We ran LDA on the (001) facet of VNi3 (Pmmn, No. 59) (8.7 Å thick film) and found that its work function is 5.24 eV.
We ran GGA-PBEsol on the (100) surface of La2Cu2Ga (Immm) (8.6 Å film) and found that its work function is 3.22 eV.
We ran LDA on the (100) facet of Rb2OsCl4Br2 (I4/mmm, No. 139) (10.7 Å thick film) and found that its work function is 5.39 eV.
When the (0001) facet of TaAlSi (P3_212, No. 153) (13.5 Å thick film) is calculated with r²SCAN, the work function is 3.90 eV.
When the (110) facet of Mg3RhCu2 (P4/mmm, No. 123) (8.9 Å thick film) is calculated with rev-vdW-DF2, the work function is 4.19 eV.
When the (110) facet of MgLa2Y (P4mm, No. 99) (5.2 Å thick film) is calculated with r²SCAN, the work function is 2.91 eV.
When the (100) facet of W4Mo (I4/m, No. 87) (10.6 Å thick film) is calculated with MS-B86bl, the work function is 4.14 eV.
We ran HSE06 on the (111) facet of Cu3Au-type MnPd3 (8.9 Å thick film) (remark: doubtful) and found that its work function is 4.71 eV.
We ran optB86b-vdW on the (101) facet of Co2PtAl3 (P4/mmm, No. 123) (10.7 Å thick film) and found that its work function is 4.19 eV.
We ran r²SCAN on the (010) facet of BaPt2GeBi (P2_1/m, No. 11) (9.3 Å thick film) and found that its work function is 3.47 eV.
When a (100) thin film of Ba2TaAs3 (approximately 13 Å thick, indexed in the unit cell of the ordered structure) is calculated with r²SCAN, the work function is 2.12 eV.
We ran rev-vdW-DF2 on the (11-20) facet of VWTaC3 (P3m1, No. 156) (7.6 Å thick film) and found that its work function is 4.60 eV.
We ran HSE06 on a (001) thin film of Pd2Al (thickness ≈ 15 Å, Ag substituted for the outermost Pd) (remark: doubtful) and found that its work function is 4.28 eV.
When the (101) facet of Ca2Rh (I4/mcm, No. 140) (9.2 Å thick film) is calculated with r2SCAN+SOC, the work function is 2.88 eV.
We ran r²SCAN on the (110) facet of TiMnRuAl (F-43m, No. 216) (6.3 Å thick film) (remark: doubtful) and found that its work function is 4.65 eV.
When a (110) thin film of AuSn (slab thickness of about 15 Å) is calculated with r²SCAN, the work function is 4.30 eV.
When the (001) facet of Ru5AuGa6 (Immm, No. 71) (19.1 Å thick film) is calculated with HSE06, the work function is 4.74 eV.
When the (11-20) surface of Ta3Cu2Al3 (P3m1) (4.4 Å film) is calculated with GGA-PBEsol, the work function is 4.32 eV.
Measurements on Sn (I41/amd) find a work function of 4.42 eV. When the (0001) facet of hcp Sn (10.7 Å thick film) is calculated with GGA-PBEsol, the work function is 4.22 eV.
When the (110) facet of BiTeS (C2/m, No. 12) (8.2 Å thick film) is calculated with GGA-PBEsol (remark: doubtful), the work function is 4.23 eV.
When the (11-20) facet of YNiAl4Ge2 (R-3m, No. 166) (10.2 Å thick film) is calculated with r²SCAN, the work function is 4.16 eV.
We ran GGA-PBEsol on the (100) facet of Co2NiAgAl4 (Cmmm, No. 65) (15.1 Å thick film) and found that its work function is 4.08 eV.
We ran r2SCAN+rVV10 on the (010) surface of ScTeSe (Cmcm) (21.7 Å film) and found that its work function is 6.42 eV.
We ran GGA-PBEsol on a (0001) thin film of TaRu3 (thickness ≈ 9 Å, Rh substituted for the outermost Ru) and found that its work function is 4.57 eV.